Formula	Symmetry	System	Functional	Remark	Result	experiment
cubic Cu-Au-Sn compound CuAuSn(110) surface	F-43m, No. 216	t_film = 8.6 Å	HSEsol	-	calculated band gap 0.0 eV	-
NiTeS2	R-3m	(11-20) surface, 3.4 Å film	MACE-MPA-0 (machine-learned potential)	-	surface formation energy 0.2 J m⁻²	-
Sn6GeSi9	Cm	neutral Sn vacancy (site 1 of 6), 48-atom cell, from the pure elements	PET-OMat-S (machine-learned potential)	doubtful: a label or description may not fit the structure that was computed	E_form 2.1 eV	-
tetragonal Ta-W-Mo compound TaW₄Mo₄(100) surface	I4/mmm, No. 139	t_film = 4.7 Å	EAM (force field)	-	surface formation energy 2.5 J m⁻²	-
rhombohedral Ru-Co-Ni compound RuCoNi₂(10-10) surface	R-3m, No. 166	t_film = 4.4 Å	r2SCAN	doubtful: it includes the strain energy of another functional's geometry	surface formation energy 2.5 J m⁻²	-
delafossite CoPdO₂	-	Mo_Co defect, 1 of 7 replaced	PBEsol	-	density of electronic states g(E) within roughly 0.4 eV on either side of the Fermi level 0.466 states/eV per atom; spin polarization P close to the Fermi level 14.78 %; total magnetic moment per cell 1.98 Bohr magnetons; largest local spin magnetic moment μ_spin 1.037 Bohr magnetons	-
tetragonal Ta-Pt compound Ta₈Pt(100) surface	I4/mmm, No. 139	t_film = 4.8 Å	PBEsol	-	density of electronic states g(E) within roughly 0.2 eV on either side of the Fermi level 1.079 states/eV per atom	-
tetragonal zirconium titanium copper silicide ZrTiCu₂Si₄	P4mm, No. 99	Siᵢ⁰ defect, 32-atom host supercell	MS0	-	density of electronic states g(E) within roughly 0.4 eV on either side of the Fermi level 0.220 states/eV per atom	-
ZnIn5Te8	C2	neutral F interstitial, 28-atom cell	LDA	-	density of electronic states g(E) within roughly 0.4 eV on either side of the Fermi level 0.264 states/eV per atom	-
orthorhombic Sc-Pt-Ni-Zn compound Sc₂PtNiZn₄	Amm2, No. 38	-	mBEEF	-	density of electronic states g(E) within roughly 0.4 eV on either side of the Fermi level 0.498 states/eV per atom	-
monoclinic gold oxide AuO(110) surface	P2₁/c, No. 14	t_film = 10.9 Å	HISS	-	calculated E_g (direct) 1.124 eV	-
A15 V3Pd	Pm-3n	-	MACE-MPA-0 (machine-learned potential)	-	average volume per atom 14 Å^3/atom	volume 13.96 Å³/atom (diffraction)
orthorhombic NiS₂ (nickel disulfide)	Pnnm, No. 58	(100) face, t_film = 18.1 Å	HSE06	-	workfunction 5.2 eV	-
trigonal GaHgTeI	P3m1, No. 156	-	PET-OMat-S+D3(BJ) (machine-learned potential)	-	average volume per atom 33 Å^3/atom	-
rhombohedral Sc₂GeTe	R3m, No. 160	-	r2SCAN+SOC	-	density of electronic states g(E) within roughly 0.4 eV on either side of the Fermi level 0.267 states/eV per atom	-
La4Rh	I41/amd	-	optB88-vdW	-	density of electronic states g(E) within roughly 0.4 eV on either side of the Fermi level 1.323 states/eV per atom	-
tetragonal Pd-Cu-Sn compound PdCuSn	I4/mmm, No. 139	Sn_Pd⁰ defect, vs. pure elements, 30 atoms/cell	PBEsol	-	E_form 1.3 eV	-
Mo₃W₂S₂Se₈	-	Ta_W defect (next to 6 Se) in a sheet, with 25% tantalum	PBEsol	-	workfunction 5.4 eV	-
V4N2PAs	P-6m2	Cl substituting for N, 1 in 8	PBEsol	-	energy of substitution 3.3 eV	-
wurtzite InAs	P63mc	Al substituting for In, 12.5% Al	HSE06	-	unit-cell parameter a 4.271 Å; unit cell dimension c 7.015 Å; mean distance between the dopant and its 4 nearest neighbours 2.503 Å; per-atom volume change ΔV/V_0 -2.713 %	-
V4Au2CN	P-3m1	-	PET-OMat-S (machine-learned potential)	-	G_VRH 80.59 GPa; modulus of elasticity (Hill average) 210.2 GPa; elastic stiffness constant C11 295.1 GPa; elastic stiffness constant C12 105.5 GPa; elastic stiffness constant C13 130.7 GPa; elastic stiffness constant C33 285.3 GPa	-
monoclinic PbHfO₃ (lead hafnate)	C2/m, No. 12	(110) face, t_film = 3.7 Å	HSE06	-	VBM depth below vacuum 6.1 eV	-
cubic CaSiO3 perovskite	Pm-3m	Fe substituting for Ca, 1 in 8	r2SCAN	doubtful: the cell's symmetry or starting geometry may have kept it from a lower structure	mean distance between the dopant and its 12 nearest neighbours 2.505 Å	-
monoclinic AlGaBAs₃	Cm, No. 8	V_As⁰ defect (site 2 of 3), 36-atom host supercell	PBEsol	doubtful: the moment doesn't fit the electron count, so bands are partly filled on this k-mesh	calculated largest eigenvalue gap in the neighborhood of the Fermi level 0.294 eV; calculated energy of the lowest unoccupied state relative to the highest occupied state 0.000 eV	-
Lu2Si2O7	P21/c	(010) surface, 10.6 Å film	PBEsol	-	surface formation energy 1.1 J m⁻²	-
SrCa2Au3	P4/mmm	-	PBEsol	-	density of electronic states g(E) within roughly 0.2 eV on either side of the Fermi level 0.646 states/eV per atom; G_VRH 22.58 GPa; modulus of elasticity (Hill average) 59.42 GPa; elastic stiffness constant C11 79.46 GPa; elastic stiffness constant C12 39.20 GPa; elastic stiffness constant C13 42.46 GPa	-
monoclinic Hf-W-Al compound Hf₃WAl₈	Cm, No. 8	-	SOGGA	-	density of electronic states g(E) within roughly 0.4 eV on either side of the Fermi level 0.483 states/eV per atom	-
HgZn3S3Te	P3m1	P substituting for Te, 1 in 4	HSE12s	-	calculated energy of the lowest unoccupied state relative to the highest occupied state 0.000 eV	-
hexagonal scandium niobium boride Sc₂NbB₆	P6/mmm, No. 191	V_Sc⁰ defect, vs. pure elements, 27 atoms/cell	PBEsol	-	E_form 5.5 eV	-
MoAl2Cu3	C2	-	PET-OMat-S (machine-learned potential)	-	average volume per atom 14 Å^3/atom	-
Sc3Cu2Ga3	Cmcm	Lu substituting for Sc (next to 4 Cu, 7 Ga and 4 Sc), 1 in 18	r2SCAN+SOC	doubtful: it includes the strain energy of another functional's geometry	energy of substitution 0.0 eV	-
HfZrVS6	R3	neutral Zr vacancy, 36-atom cell	r2SCAN+D3(BJ)	-	mean outward NN displacement Δr around the defect 0.000 Å; maximum displacement of a host atom from its unrelaxed position 0.308 Å	-